Simulation summary

r2SCAN+D3(BJ)-ATM run on C6H4BrNO [P2_1/c] finished: volume = 11.9 Å³ per atom; vs experiment: volume = 12.52 Å³/atom (290 K, diffraction)
PET-MAD-S 1.6 (machine-learned potential) run on Ag4Cl2IBr [Ama2] finished: volume = 28.8 Å³ per atom
r2SCAN+rVV10 run on V3Pt5 [P4/mmm] finished: volume = 14.2 Å³ per atom
TM run on copper monosulfide (CuS) [F-43m] finished: volume = 17.1 Å³ per atom; vs experiment: CuS (P63/mmc): volume = 17.01 Å³/atom (diffraction)
SOGGA run on Sr2MnNbO6 [Fm-3m], starting from the Fm-3m structure (remark: doubtful) finished: volume = 11.6 Å³ per atom
PBEsol run on Ti2Cu3 [I4/mmm], +0.5% (001) biaxial strain finished: volume = 13.4 Å³ per atom; vs experiment: unstrained Ti2Cu3 (I4/mmm): volume = 13.77 Å³/atom (diffraction)
PET-OMat-S (machine-learned potential) run on ordered Si0.5Ge0.5 [P-4m2], +1.5% (100) biaxial strain finished: volume = 22.5 Å³ per atom
LDA run on CrIn [P4/nmm] (remark: not the ground state; doubtful) finished: volume = 16.3 Å³ per atom
r2SCAN+D3(BJ) run on C16H16N2S4 [P-1] finished: volume = 10.6 Å³ per atom
r2SCAN run on MgNiC2 [P4/nmm] finished: volume = 10.3 Å³ per atom
r2SCAN run on orthorhombic cesium lead bromide, -1.5% (010) biaxial strain finished: volume = 37.8 Å³ per atom; vs experiment: unstrained CsPbBr3 (Pnma): volume = 39.83 Å³/atom (diffraction)
PBEsol run on YHg2Ga2 [I4/mmm] finished: volume = 21.4 Å³ per atom
rVV10 run on PuOI [P4/nmm] finished: volume = 24.9 Å³ per atom; vs experiment: volume = 24.97 Å³/atom (diffraction)
mBEEF run on LaAgC [P4/nmm] finished: volume = 23.1 Å³ per atom
GAM run on SrCaW2O8 [I-4] finished: volume = 14.6 Å³ per atom
PET-OMat-S (machine-learned potential) run on monoclinic aluminum niobate, +1.6% uniaxial deformation along [010] finished: volume = 12.3 Å³ per atom